First-principles data

formula, space group, case, observed, theory, remark, result
Ba4Au3Zn, Pmm2, "neutral antisite Au on the Zn sublattice (AuZn), 32-atom cell, from the pure elements", -, GGA-PBEsol, -, defect formation enthalpy ΔHf -1.02 eV
Fe2Co2PtNi(10-10) slab, P-3m1, 7.0 Å film, -, r²SCAN, "doubtful: the cells may differ in a second way, such as a distortion that only some of them made, so their differences needn't come from the stated change", net magnetic moment μ 1.76 μ_B/atom
hexagonal lithium peroxide, -, "substitutional Ge on the Li site (GeLi) (site 2 of 2), 1 in 16", "undoped LiO (P63/mmc): optical gap = 3.0 eV (powder, 295 K, UV/Vis diffuse reflectance)", HISS, doubtful, computed maximum gap around the Fermi energy 2.693 eV
In3Al5P8, R3m, "neutral P vacancy (site 3 of 8), 48-atom cell", -, r2SCAN+D3(BJ), doubtful, net spin magnetisation per cell 1 μ_B
TiCo(001) slab, Cmcm, 7.9 Å film, -, LDA, -, electronic DOS in a window of about ±0.2 eV centered on the Fermi energy 0.911 states/eV per atom
orthorhombic SrCuO2, -, "substitutional La on the Sr site (LaSr), 1 in 8", -, r2SCAN+SOC, doubtful: it includes the strain energy of another functional's geometry, substitutional energy -1.53 eV
ScZnCrO4, Imma, "neutral Zn vacancy, 28-atom cell", -, r2SCAN+rVV10, "doubtful: the cells may be in different spin or electronic states, so their differences needn't come from the stated change", maximum local spin moment 2.465 μ_B
Sc4Zr5, I4/mmm, -, -, r2SCAN+D3(BJ)+SOC, -, electronic DOS in a window of about ±0.2 eV centered on the Fermi energy 1.301 states/eV per atom
Zr5Ni4Al, P4/m, "substitutional Nb on the Zr site (NbZr) (4-fold site), 1 in 15", -, GGA-PBEsol, -, electronic DOS in a window of about ±0.4 eV centered on the Fermi energy 0.825 states/eV per atom
Mo2RuNi, P4/mmm, -, -, r²SCAN, -, electronic DOS in a window of about ±0.4 eV centered on the Fermi energy 0.642 states/eV per atom
IrRh2Zn, I-4m2, -, -, GGA-PBEsol, -, bulk elastic modulus 266 GPa
Rh4Co(001) slab, C2/m, 5.6 Å film, -, SOGGA, -, net magnetic moment μ 0.58 μ_B/atom
MnFe2CoPt2, P4mm, -, -, LDA, doubtful, net magnetic moment μ 0.82 μ_B/atom
TiMo2AlC2, P63/mmc, -, -, GGA-PBEsol, -, single-crystal elastic constant C44 163.0 GPa; Poisson's ratio from the Hill-averaged bulk and shear moduli 0.249
HfAu5(010) slab, Cmmm, 12.0 Å film, -, r2SCAN+SOC, doubtful: it includes the strain energy of another functional's geometry, surface energy σ 1.06 J/m^2
Pd7Cu, Fm-3m, "Zn substituting for Cu, 1 in 4", -, r²SCAN, doubtful, electronic DOS in a window of about ±0.4 eV centered on the Fermi energy 1.268 states/eV per atom
InGaP2(11-20) slab, P3m1, 4.0 Å film, -, vdW-DF-cx, -, electron affinity (EA) 3.62 eV
EuRhAl4Si2, P4/mmm, "neutral Rh-site vacancy (VRh), 32-atom cell", -, GGA-PBEsol, -, mean outward relaxation of the nearest neighbours around the defect -0.047 Å; displacement d_max of the most displaced host atom 0.047 Å
Mg2Sc6N, Fm-3m, -, -, MACE-MPA-0 (machine-learned potential), -, average volume per atom 21.5 Å3/atom
Ba2WO5, Pnma, -, -, r²SCAN, doubtful: it includes the strain energy of another functional's geometry, ΔEf -2.97 eV atom⁻¹
TiNiP, Pnma, "substitutional Co on the Ni site (CoNi), 1 in 8", -, r2SCAN+rVV10, -, electronic DOS in a window of about ±0.4 eV centered on the Fermi energy 0.629 states/eV per atom
TiW2, Fd-3m, "neutral W-site vacancy (VW), 24-atom cell", -, GGA-PBEsol, -, electronic DOS in a window of about ±0.4 eV centered on the Fermi energy 0.783 states/eV per atom
AgGa2AsSe2(100) slab, I-4m2, 10.0 Å film, -, WC, -, WF 4.46 eV
Li9NS3, Pm-3m, "neutral Li vacancy (8-fold site), 52-atom cell, from the pure elements", -, PBEsol+D3(BJ), -, defect formation enthalpy ΔHf 2.18 eV